Formula & Symmetry & System & Theory & Remark & Result & experiment \\
\hline
GaAl3As4 & P-4m2 & - & DFT (r2SCAN) & - & shear modulus 46 GPa; Young's modulus 114 GPa & - \\
β-SnS & Cmcm & - & r2SCAN+rVV10 & - & volume 23.9 Å³ per atom & SnS (Pnma): volume 24.54 Å³/atom (diffraction) \\
GaGe6As & I-42m, No. 121 & - & DFT (r2SCAN) & - & formation energy -0.03 eV per atom & - \\
chalcopyrite silver indium disulfide(211) surface & - & - & r2SCAN+rVV10 & - & surface energy 0.68 J/m² & - \\
RhSn & P-62m, No. 189 & - & DFT (PBEsol) & - & formation energy -0.49 eV per atom & - \\
Cu2GeTe3 & Pnma & (100) surface & DFT (r2SCAN) & perhaps lowered by a distortion & surface energy 0.20 J/m² & - \\
CoNiBe2(012) surface & Pmc2_1, No. 26 & - & DFT (r2SCAN) & - & surface energy 2.52 J/m² & - \\
TlBi3Te2I6 & P-1, No. 2 & - & r2SCAN+rVV10 & - & bulk modulus 14 GPa & - \\
chalcopyrite BeGeAs2(111) surface & - & - & DFT (r2SCAN) & may be polar & surface energy 1.04 J/m² & - \\
Al2GeTe & I-42d, No. 122 & - & DFT (r2SCAN) & - & density 3.94 g/cm³; energy above competing phases -5 meV/atom; cohesive energy 3.60 eV/atom & - \\
TaNiB2 & Pnma, No. 62 & - & DFT (PBEsol) & - & density 11.50 g/cm³; energy above competing phases 20 meV/atom; states at Fermi level 0.39 per eV per atom & TaNiB2 (phase not stated): density 10.1 g/cm³ \\
LiTi2Te4(0001) surface & P-3m1, No. 164 & - & r2SCAN+rVV10 & - & work function 4.99 eV & - \\
Hg2Nb2O7 & Fd-3m, No. 227 & - & DFT (r2SCAN) & - & volume 13.1 Å³ per atom & - \\
(HXe)(CN) & R3m & - & r2SCAN+rVV10 & - & density 2.79 g/cm³; energy above competing phases 1341 meV/atom; cohesive energy 2.55 eV/atom & - \\
Ni3PtZn4 & Pmmm, No. 47 & - & DFT (r2SCAN) & - & bulk modulus 176 GPa & - \\
CuAl3P2Se2 & P-4m2, No. 115 & - & hybrid DFT (HSE06) & - & calculated least direct gap 1.89 eV; calculated band gap with spin-orbit coupling 1.85 eV & - \\
calcite-type gallium orthoborate & - & temperature: 300 & DFT (r2SCAN) & - & lattice thermal conductivity in its best direction at 300 K by the Boltzmann equation in r2SCAN 17.47 W/(m K); mean lattice thermal conductivity with one isotope of each element at 300 K by the Boltzmann equation in r2SCAN 17.43 W/(m K); share of the heat-carrying phonons' scattering that is by four-phonon collisions at 300 K by the Boltzmann equation in r2SCAN 3.1 %; free path beyond which half of the heat is carried at 300 K by the Boltzmann equation in r2SCAN 38.7 nm; lattice thermal conductivity along a at 300 K by the Boltzmann equation in r2SCAN 16.91 W/(m K); lattice thermal conductivity along b at 300 K by the Boltzmann equation in r2SCAN 16.91 W/(m K) & - \\
NaTl2AgMo9Se11 & Cc, No. 9 & - & hybrid DFT (HSE06) & - & calculated least direct gap 1.53 eV; density 7.01 g/cm³; energy above competing phases 5 meV/atom & - \\
LiVO3 (lithium metavanadate) & R3c, No. 161 & - & DD-r2SCANH & - & calculated band gap 4.16 eV & LiVO3 (C2/c): band gap 3.1 eV (powder, 295 K, diffuse reflectance) \\
GeVF8 & Pmna, No. 53 & temperature: 300 & Boltzmann equation in r2SCAN+U+rVV10 & without scattering by spins & mean lattice thermal conductivity at 300 K by the Boltzmann equation in r2SCAN+U 4.84 W/(m K); lattice thermal conductivity in its worst direction at 300 K by the Boltzmann equation in r2SCAN+U 0.98 W/(m K); ratio of the lattice thermal conductivity in r2SCAN+U with dispersion forces at 300 K in the best direction to that in the worst 8.2 & - \\
MgSiAs2 & P41212 & (100) surface & DFT (r2SCAN) & - & ionization potential 5.59 eV & - \\
NaRhGeO4 & P4122 & - & DFT (r2SCAN) & - & net magnetic moment 0.00 μB per atom & - \\
MgZr3O & Cmcm, No. 63 & - & DFT (r2SCAN) & - & net magnetic moment 0.00 μB per atom & - \\
(As2)(S6)2(As4O6)2(11-20) surface & R-3m, No. 166 & - & r2SCAN+rVV10 & - & surface energy 0.14 J/m² & - \\
HoV6Sn6(10-11) surface & P6/mmm, No. 191 & - & DFT (r2SCAN) & - & surface energy 1.52 J/m² & - \\
Mg2IrTcO6 & P2_1/c, No. 14 & double counting: following, bands: r2scan, kelvin: 600 & r2SCAN+DMFT at 600 K & - & resistivity's change with a tenth of the assumed scattering rate 25 %; paramagnet's power factor at 600 K by DMFT 3.2 μW/(cm K²); paramagnet's electronic thermal conductivity at 600 K by DMFT 3.0 W/(m K) & - \\
NaPb4LaSe6 & I4_1/amd, No. 141 & - & DFT (r2SCAN) & - & formation energy -1.12 eV per atom & - \\
TlCuHfTe3 & Pnma, No. 62 & - & r2SCAN+rVV10 & - & calculated band gap 0.33 eV & - \\
Zr6RuOs2(211) surface & I4/mcm, No. 140 & - & DFT (r2SCAN) & - & work function 3.62 eV & - \\
NaBiInF6 & F-43m, No. 216 & - & DFT (r2SCAN) & - & formation energy -2.40 eV per atom & - \\
KBaCuO3 & Pbca, No. 61 & - & r2SCAN+U & - & shear modulus 19 GPa; Young's modulus 52 GPa & - \\
Hf2TiNbN4 & P4/mmm, No. 123 & - & DFT (r2SCAN) & - & density 10.50 g/cm³; cohesive energy 7.07 eV/atom; states at Fermi level 0.379 per eV per atom & - \\